## Na₃Ba₂NbP₄ (space group P3̄m1, No. 164)
HSE06 results
magnetization M: 0.00 μB/atom

## Th₅Sn₃O (space group P6₃/mcm, No. 193)
r²SCAN results
shear modulus G: 42 GPa
E-modulus: 109 GPa

## K₆AlO₃ (space group P1̄, No. 2), wavelength: 633, thickness: 10
r²SCAN results
CIELAB b*: 69
C*ab: 69
solar absorption efficiency of a flat surface: 44 %
visible light transmittance of a film 10 nm thick: 95 %
width of the spectral range with hyperbolic behavior: 0.00 eV
ΔR between polarizations at 633 nm: 32 points

## TlBi3Te2I6 (space group C2)
optB86b-vdW results
mean atomic volume: 41.5 A^3/atom

## Ba₃HfTa₂S₉ (space group P6₃/mmc, No. 194), (101̄0) facet
r²SCAN results
IP: 4.39 eV

## Co₄Sn₃Ge₃Te₆ (space group R3̄, No. 148)
r²SCAN results
ρ_calc: 7.32 g/cc
energy relative to competing phases: 17 meV atom⁻¹
cohesive energy per atom: 3.54 eV per atom

## Cu₂HgO₄ (space group I4₁/amd, No. 141)
r²SCAN+U results
mean atomic volume: 12.4 A^3/atom

## Mg5Hg3 (space group P63/mcm)
r²SCAN results
shear modulus G: 27 GPa
E-modulus: 67 GPa

## CaLu₂O₄ (space group Pnma, No. 62)
r²SCAN results
mean atomic volume: 13.1 A^3/atom
observed: volume = 13.29 Å³/atom (diffraction)

## LaZnAlP₂O (space group R3m, No. 160)
HSE06 results
magnetization M: 0.00 μB/atom

## Ti2RuO6 (space group P42/mnm)
r²SCAN results
magnetization M: 0.00 μB/atom

## KSb₂O₄ (space group Fd3̄m, No. 227)
r²SCAN+rVV10 results
ΔEf: -1.16 eV per atom

## Mg₂Ti₃O₈ (space group P31c, No. 159)
r²SCANh, of the electrons alone, at long wavelengths results
birefringence δ: 0.376
index of refraction: 2.047

## SnBi₂ (space group P3̄m1, No. 164)
r²SCAN+rVV10 results
ΔEf: 0.07 eV per atom

## CaAl₂GeO₆ (space group P2₁/c, No. 14)
r²SCAN, averaged at 300 K, over all directions results
mean hole effective mass mh*: 4.98 mₑ

## CoRuN₂ (space group I4̄2d, No. 122)
r²SCAN results
ΔEf: 0.12 eV per atom

## LiMgPtAuSb₂ (space group Pmm2, No. 25)
r²SCAN+rVV10 results
ΔEf: -0.60 eV per atom

## K2NiF4-type Ba₂RuO₄
r²SCAN results
ρ_calc: 6.74 g/cc
energy relative to competing phases: -8 meV atom⁻¹
density of states at the Fermi energy: 0.30 per eV per atom

## Mg₃Se₄ (space group P3̄m1, No. 164)
r²SCAN+rVV10 results
mean atomic volume: 21.9 A^3/atom

## Zn2Sb3As (space group P41), temperature: 900, bands: hse06, carriers: electrons, doping: 19
phonons at Γ and the response to a field (r²SCAN) results
total (electronic + ionic) dielectric constant passed to AMSET: 13.9
ħω_po: 20 meV

## In₅O₂ (space group P3̄m1, No. 164), spin-orbit: if heavy
isotropic Eliashberg theory in r²SCAN results
superconducting transition temperature from isotropic Eliashberg theory: 4.8 K

## Ni4VO4(PO4)F2 (space group P21/c)
r²SCAN+U results
remark: the magnetic order is undecided
maximum local magnetic moment: 1.72 μB
saturation magnetisation μ_0M_s: 0.00 T
lowest energy among non-FM spin configurations, referenced to FM: -6 meV per magnetic atom

## CaDyLuTa2WN6 (space group C2221)
HSE06 results
remark: 4f levels left out
calculated smallest direct gap: 0.97 eV

## Cs₂MgHfO₄ (space group I4̄, No. 82)
PBE0 results
remark: without LO-TO splitting
highest optical phonon frequency at Γ: 799 1/cm

## Tl₂CuAuO₂ (space group F222, No. 22)
r²SCAN+U results
ρ_calc: 9.50 g/cc
energy relative to competing phases: 90 meV atom⁻¹

## ScCu2Si2 (space group I4/mmm), spin-orbit: if heavy
r²SCAN results
phonon-limited resistivity at 300 K along the most conductive direction (r2SCAN, with any spin-orbit correction): 9.40 uOhm cm
resistivity along the most resistive direction divided by that along the least resistive (r²SCAN, any spin-orbit correction included): 1.14
ρph(77 K) from Ziman's formula (r2SCAN, with any SOC correction): 1.11 uOhm cm
r2SCAN phonon-limited temperature coefficient of resistivity α at 300 K with any correction for spin-orbit coupling: 0.393 % per K
τ_Drude (300 K, r2SCAN, SOC-corrected where applicable): 24.3 fs
plasma frequency (r2SCAN, with any SOC correction): 4.53 eV

## Cu₅Te₄ (space group Pmm2, No. 25)
PBEsol results
ΔEf: -0.05 eV per atom

## Y₄Rh₃PtSbTe₃ (space group R3m, No. 160)
HSE06 results
calculated smallest direct gap: 0.64 eV

## LaRuB₄ (space group Pbam, No. 55)
r²SCAN results
mean atomic volume: 11.1 A^3/atom

## Co₃Mn₁₀N₁₃ (space group R3m, No. 160)
r²SCAN, harmonic results
highest phonon frequency calculated with r2SCAN: 653 1/cm
DFT (r2SCAN) frequency of the lowest-lying period-doubling lattice mode (imaginary taken as negative): 17 1/cm
band-edge frequency ratio f_upper/f_lower of the first phononic bandgap calculated with r2SCAN (1 if no gap exists): 1
CV per unit volume at 298 K (r²SCAN, harmonic): 3.55 MJ/(m³·K)

## hafnium tungstate (space group C2/c, No. 15), (010) facet
r²SCAN results
surface formation energy: 0.47 J/m2

## perovskite calcium manganese oxide (space group Pnma, No. 62), start: r²SCAN
spin-polarised G0W0 from r²SCAN results
r²SCAN-based G₀W₀ offset of the lowest unoccupied d level above the conduction band edge: 0.00 eV